## Na2ZnGeO4 (Pc)
G0W0 with spin-orbit coupling results
computed electronic band gap: 5.67 eV

## Sc4O4SeS2 (Pc, #7)
DFT-HSE06 results
computed electronic band gap: 2.51 eV

## Mg2Cd2Te3Se (P-4m2)
r2SCAN+rVV10 results
computed electronic band gap: 1.74 eV

## SrGa2Te4 (Cccm)
G0W0 with spin-orbit coupling results
computed electronic band gap: 1.23 eV
measured: SrGa2Te4 (I4/mcm): band gap 0.93 eV (powder, 295 K, diffuse reflectance)